1. CO2 (P42/mnm): DFT-PBEsol calculated smallest direct gap 7.101 eV
2. Al4As3Sb (R3m), -2% uniaxial strain along [0001]: DFT-PBEsol electron band mass 0.32 m_e
3. GaB4P5 (R3m), -1.5% biaxial strain in the (0001) plane: DFT (r2SCAN) lattice parameter a 3.269 Å, cell length c 41.62 Å, volumetric mass density 3.464 g/cm3, mean nearest-neighbor separation 1.991 Å, minimum first-shell coordination distance d_min of P 1.957 Å, maximum first-shell bond length around phosphorus 1.994 Å
4. C6H16ClIN2Zn (C2/c), at a pressure of 1 GPa: r2SCAN+D3(BJ) lattice parameter a 22.16 Å, unit-cell edge length b 7.027 Å, cell length c 14.52 Å, volumetric mass density 2.160 g/cm3, mean nearest-neighbor separation 1.249 Å, minimum first-shell coordination distance d_min of Zn 2.075 Å
5. BaGd2Se3 (C2/m), (100) plane strained biaxially by +0.8%: DFT-PBEsol average DOS within approximately ±0.4 eV of the Fermi level 1.757 states/eV per atom, highest spin moment of any atom 6.890 μB, strain energy Es 1.163 meV/atom, mean in-plane stress (negative in compression) 0.818 GPa
6. A15 Nb3Al (Pm-3n), -0.5% uniaxial strain along [001]: DFT (r2SCAN) calculated energy gap 0.00 eV; vs experimental value: unstrained Nb3Al (Pm-3n): band gap = 0 eV (a metal, no gap)
7. InGaSSe2 (P3m1): rev-vdW-DF2 volume 23.2 Å3/atom
8. CoPt2Pd (P4/mmm), moments aligned in the same direction: DFT-PBEsol magnetic moment per atom 0.72 μ_B/atom
9. Ni12AlSb3 (P4/mmm): SevenNet-0 (machine-learned potential) volume 12.5 Å3/atom
10. LaAuZn2Si (Imm2), +2.4% [100] uniaxial strain: DFT (r2SCAN) lattice parameter a 4.368 Å, unit-cell edge length b 4.294 Å, cell length c 10.42 Å, volumetric mass density 8.408 g/cm3, mean nearest-neighbor separation 2.645 Å, minimum first-shell coordination distance d_min of Au 2.525 Å
11. Rh2Co3 (I4/mmm): vdW-DF-cx average DOS within approximately ±0.2 eV of the Fermi level 1.363 states/eV per atom, spin polarization near EF -19.22 %, highest spin moment of any atom 1.613 μB
12. LuSbO3 (R3m): DFT-PBEsol VRH shear modulus G 27.43 GPa, Hill Young's modulus EH 73.44 GPa, highest Γ-point phonon frequency of the simulation cell 704.5 1/cm, ν (Hill average) 0.339, aggregate compressional wave velocity VP 4.032 km/s, polycrystalline shear wave velocity 1.991 km/s
13. GeZrO3 (Pm-3m): hybrid DFT (HSE06) lowest photon energy hν with α ≥ 10 μm⁻¹ 3.587 eV, reflectance R at λ = 589 nm 20.04 %, index of refraction n for 589 nm light 2.621, absorption index k at 589 nm 0.000, index of refraction n for 193 nm light 1.838, absorption index k at 193 nm 2.091
14. NbCuAl (Imma): hybrid DFT (HSE06) volume 14.6 Å3/atom
15. SrLaFe2O5 (P4/mmm): DFT-PBEsol volume 12.2 Å3/atom
16. 1T-TiS2, +2% [0001] uniaxial strain: rev-vdW-DF2 volume 19.0 Å3/atom; vs experimental value: unstrained TiS2 (P-3m1): volume = 18.96 Å³/atom (diffraction)